First-principles data

## SnHfSr₂O₆ (I4/m)
LDA results
calculated density: 7.259 g/cm³
mean nearest-neighbor separation: 2.147 Å
lattice constant a: 5.645 Å
c-axis lattice parameter: 8.162 Å
mean distance d_avg of the 6 nearest atoms from the Sn site: 2.043 Å

## SnAl₂O₅ (Pnma)
PBEsol results
calculated density: 4.461 g/cm³
mean nearest-neighbor separation: 1.811 Å
lattice constant a: 7.884 Å
unit-cell parameter b: 6.211 Å
c-axis lattice parameter: 7.683 Å
average Al-site bond length (first coordination sphere): 1.867 Å

## CdI2-type MgCl₂
PBE+D3(BJ) results
calculated density: 2.388 g/cm³
mean nearest-neighbor separation: 2.500 Å
lattice constant a: 3.616 Å
c-axis lattice parameter: 5.848 Å
shortest distance between magnesium and a neighbouring atom: 2.500 Å
experiment: a = 3.641, c = 5.927 Å (diffraction); MgCl2 (rhombohedral, R-3m): density = 2.32 g/cm³

## Cd₂CaAs₂ (P3̄m1)
PBEsol results
calculated density: 5.879 g/cm³
mean nearest-neighbor separation: 2.757 Å
lattice constant a: 4.371 Å
c-axis lattice parameter: 7.081 Å
mean distance d_avg of the 7 nearest atoms from the As site: 2.851 Å
experiment: density = 5.74 g/cm³ (CaAl2Si2 type, X-ray density, X-ray diffraction), a = 4.391, c = 7.184 Å (CaAl2Si2 type, X-ray diffraction)

## LuYLa₂O₆ (Pm)
PBE results
calculated density: 7.060 g/cm³
mean nearest-neighbor separation: 2.276 Å
lattice constant a: 5.960 Å
unit-cell parameter b: 3.784 Å
cell angle beta (conventional cell): 90.74 deg

## Ge2STe (R-3m)
PBEsol results
calculated density: 5.699 g/cm³
mean nearest-neighbor separation: 2.764 Å
lattice constant a: 3.988 Å
c-axis lattice parameter: 19.35 Å
mean distance d_avg of the 6 nearest atoms from the Ge site: 2.815 Å

## SbAs (C2)
PBEsol results
calculated density: 6.292 g/cm³
mean nearest-neighbor separation: 2.650 Å
lattice constant a: 8.649 Å
unit-cell parameter b: 8.132 Å
c-axis lattice parameter: 5.928 Å
cell angle beta (conventional cell): 95.07 deg
experiment: SbAs (allemontite, R-3m): density = 6 g/cm³

## BiSbO₄ (Cmmm)
r2SCAN results
calculated density: 7.655 g/cm³
mean nearest-neighbor separation: 2.046 Å
lattice constant a: 7.138 Å
unit-cell parameter b: 7.343 Å
c-axis lattice parameter: 3.267 Å
mean distance d_avg of the 6 nearest atoms from the Sb site: 2.029 Å

## Mn₂PI (P6̄m2)
PBE results
remark: not the ground state
calculated density: 5.550 g/cm³
mean nearest-neighbor separation: 2.614 Å
lattice constant a: 3.705 Å
c-axis lattice parameter: 6.739 Å
mean distance d_avg of the 4 nearest atoms from the Mn site: 2.497 Å

## Bi₂O₂Te (I4/mmm)
PBEsol results
calculated density: 9.650 g/cm³
mean nearest-neighbor separation: 2.549 Å
lattice constant a: 3.968 Å
c-axis lattice parameter: 12.62 Å
mean distance d_avg of the 20 nearest atoms from the Te site: 3.645 Å
experiment: a = 3.98, c = 12.7 Å (tetragonal layered)

## δ-TiN, +1% [001] uniaxial strain
LDA results
calculated density: 5.606 g/cm³
mean nearest-neighbor separation: 2.084 Å
minimum distance from Ti to its nearest neighbors: 2.084 Å
longest Ti–neighbour distance in the first coordination sphere: 2.109 Å
avg. transverse strain εT: -0.181 %
experiment: unstrained TiN (face-centred cubic, Fm-3m): density = 5.43 g/cm³

## Zn₆SeTe₅ (P3m1)
PBEsol results
calculated density: 5.713 g/cm³
mean nearest-neighbor separation: 2.575 Å
lattice constant a: 4.237 Å
c-axis lattice parameter: 20.73 Å
mean distance d_avg of the 4 nearest atoms from the Zn site: 2.595 Å